{"formula": "Li3SrAlS4", "sg": "P21/m", "xc": "an estimate of Ce³⁺'s light (PBEsol ΔSCF and a learned potential's force constants, scaled to measurement)", "estimated energy of Ce³⁺'s 5d-4f emission [eV]": 2.77}